First-principles data

monoclinic FeC$_{2}$N$_{2}$S$_{2}$ [C2/m], 2D sheet, 1L by rev-vdW-DF2 → DOS near E$_{F}$ (about ±0.2 eV) 0.443 states/eV per atom, spin polarization near the Fermi level -87.06 %, largest single-site spin moment (m$_{max}$) 3.374 Bohr magnetons
wurtzite magnesium selenide(11$\bar{2}$0) surface, film 4.2 angstroms in thickness by DFT (r2SCAN) → surface energy σ 0.5 J m-2
MoTe2, As substituting for Te in a sheet, 12.5% As by DFT (r2SCAN) → calculated maximum gap around the Fermi energy 0.549 eV, calculated highest occupied to lowest unoccupied eigenvalue gap 0.178 eV
PtCrSb$_{2}$, slab cut parallel to the (10$\bar{1}$0) plane, approximately 7 Å thick, with Bi on the outermost Sb sites by DFT-LDA → net magnetic moment μ 0.8 μB per atom
tetragonal CoCuAl$_{2}$(1 1 0) surface [P4/mmm], film 10.1 angstroms in thickness by DFT (r2SCAN) → DOS near E$_{F}$ (about ±0.2 eV) 0.333 states/eV per atom, largest single-site spin moment (m$_{max}$) 1.261 Bohr magnetons
orthorhombic Lu$_{2}$Sc$_{3}$N$_{5}$ [Immm] by DFT (PBE) (remark: without LO-TO splitting) → highest phonon wavenumber at q = 0 (without LO–TO splitting) 629 cm-1
epsilon-molybdic anhydride by HSE06@PBE → calculated E$_{g}$^dir 4.281 eV [measured: MoO3 (orthorhombic alpha-MoO3, Pnma): smallest direct gap = 3.2 eV (nanostructure, diffuse reflectance spectroscopy)]
tetragonal Al$_{5}$P$_{4}$As [I$\bar{4}$m2] by DFT (PBEsol) → calculated maximum gap around the Fermi energy 1.363 eV, calculated highest occupied to lowest unoccupied eigenvalue gap 1.363 eV
rhombohedral InAlSb$_{2}$ [R3m], Pb incorporated on the Al sublattice ($\mathrm{Pb_{Al}}$), substitution level 1/7 by DFT (PBEsol) → a 4.529 Å, length of lattice vector c 22.11 Å, mean dopant-site bond length (CN = 4) 2.964 Å, lattice volume change on a per-atom basis 2.861 %
tetragonal Cs$_{5}$KTe$_{2}$H$_{2}$ [I4/mmm] by DFT (PBEsol) → orientationally averaged effective hole mass (harmonic average) 0.538 m₀, VRH shear modulus G 9.88 GPa, isotropic Young's modulus in the Voigt–Reuss–Hill (VRH) scheme 23.85 GPa, maximum zone-centre phonon frequency ω$_{max}$ of the modelled cell 785.8 cm-1, VRH Poisson's ratio 0.207, polycrystalline longitudinal sound velocity 2.497 km s⁻¹
monoclinic ZrSn$_{3}$Si$_{4}$S$_{2}$O$_{14}$ [Pm] by MACE-MPA-0 (machine-learned potential) → volume 13 Å^3/atom
hexagonal AuAg$_{3}$ [P$\bar{6}$m2] by DFT (PBEsol) → DOS near E$_{F}$ (about ±0.4 eV) 0.272 states/eV per atom
monoclinic Ag$_{2}$AlGaAs$_{2}$I$_{2}$(1 0 0) surface [C2], film 6.1 angstroms in thickness by HSE06@PBE → calculated energy gap 1.8 eV
rutile germanium(IV) oxide [P4$_{2}$/mnm] by MACE-MPA-0 (machine-learned potential) → volume 10 Å^3/atom [measured: volume = 9.20 Å³/atom (diffraction)]
TiSi3O8 [Immm] by DFT (PBEsol) → a 5.516 Å, cell parameter along the b axis 6.027 Å, length of lattice vector c 6.134 Å, calculated density 4.237 g/cm³, average distance from each atom to its closest neighbor 1.787 Å, average distance between Si and its 6 nearest neighbours 1.803 Å
monoclinic GaIn$_{3}$O$_{6}$ [Pm] by MACE-MPA-0 (machine-learned potential) → volume 13 Å^3/atom